NaClO4 (F-43m): theory against experiment

### Volume
| source | value | notes |
|---|---|---|
| PBE0 | 16.66 Å³/atom | calculated |
| DFT (PBE) | 17.18 Å³/atom | calculated |
| expt. | 15.88 Å³/atom | diffraction |